First-principles data

Crystal  Space group  Case  Functional  Remark  Result  expt.
SnO (tin oxide)  I4/m  -2.4% biaxial strain in the (100) plane  r²SCAN+rVV10  -  average volume per atom 20.7 Å³/atom  unstrained SnO (P4/nmm): volume = 17.48 Å³/atom (diffraction)
ordered AlAs0.375Sb0.625  R3m  R3m order with 12% unlike pairs  hybrid DFT (HSE06)  -  average volume per atom 26.9 Å³/atom  -
Au-Ga compound Au3Ga  Pnma  -  DFT (PBEsol)  -  DOS near EF (about ±0.4 eV) 0.248 states/eV per atom; E − E(Immm) 5.88 meV atom⁻¹  -
Pu-Sn compound PuSn3  Pm-3m  -  DFT (r2SCAN)  not the ground state  average volume per atom 25.6 Å³/atom  volume = 24.81 Å³/atom (diffraction)
C12H8O4S4  C2221  +1.2% biaxial strain in the (001) plane  r²SCAN+D3(BJ)  -  strain energy Es 0.532 meV atom⁻¹; avg. in-plane stress (+ = tension) 0.622 GPa  -
Co-Pd compound Co7Pd  Imm2  -  MACE-MPA-0 (machine-learned potential)  without LO-TO splitting  highest optical phonon frequency at Γ 267 cm^-1  -
Rh-Al compound Rh5Al3  Cmmm  -  DFT (PBEsol)  -  average volume per atom 13.4 Å³/atom  -
Fe3GaN (iron gallium nitride)  Cmcm  +0.5% biaxial strain in the (001) plane  DFT (r2SCAN)  -  unit cell dimension a 2.828 angstrom; lattice parameter b 10.09 angstrom; unit-cell parameter c 7.666 angstrom; crystal density 7.632 g/cc; mean NN distance 2.045 angstrom; shortest Ga nearest-neighbour distance 2.473 angstrom  -